First-principles data

Compound  Symmetry  System  Method  Remark  Calculated energy band gap [eV]  expt.
Cs2DyPu2S6  C2/m, No. 12  -  HSE06  4f levels left out  0.4  -
B1 AgBr  -  with r2SCAN cell and atomic positions  G0W0 from PBE  -  2.3  band gap 2.8 eV
AlCuMg14O16  P4/mmm, No. 123  -  GW (G0W0 from r2SCAN)  -  3.4  -
Br5Cs6  C2/m, No. 12  -  r2SCAN+rVV10  -  0.6  -
AsAuO3  C2/m, No. 12  -  GW (G0W0 from HSE06)  -  1.3  -
Y3Al3Si  Imm2  -  r²SCAN  -  0.0  -
AlBCu2Se4  I-4, No. 82  -  GW (G0W0 from r2SCAN)  -  2.7  -
F8Rb3Zr  I-42m, No. 121  -  HSE06  -  0.2  -
rhombohedral LaOF  R-3m  -  GW (G0W0 from r2SCAN)  -  6.6  -
Mn2O6Sr  P-31m, No. 162  -  HSE06  -  0.6  -
Cu2O5S2Sc2Sr3  I4/mmm, No. 139  with r2SCAN cell and atomic positions  G0W0 from HSE06  -  3.7  optical gap 3.1 eV (polycrystal, direct, bulk sample)
Cd2NpSe6Tl3  C2/m, No. 12  -  r2SCAN+rVV10  -  0.2  -
GaTe2Tl  I4/mcm, No. 140  -  vdW-DF-cx  -  0.1  band gap 1.2 eV (indirect)
Ag3F7Ge  Cm, No. 8  -  GW (G0W0 from r2SCAN)  -  3.8  -
YVO4  I41/amd  on the r2SCAN structure  evGW0  -  5.5  band gap 3.5 eV
Ba2CaNbO6  Fm-3m, No. 225  -  HSE06  -  0.2  -
NiS5Ta2  Cmcm, No. 63  using the HSE06-relaxed structure  G0W0 from HSE06  -  0.6  band gap 0.3 eV (single crystal, 15 K, electronic Raman scattering)
Ce2CrK2Se6  C2/m, No. 12  -  HSE06  -  1.7  -
AsCrOSi  Pmc21, No. 26  -  HSE06  -  0.4  -
Cl9Cu2K3Mn  P-3m1, No. 164  -  HSE06  -  0.6  -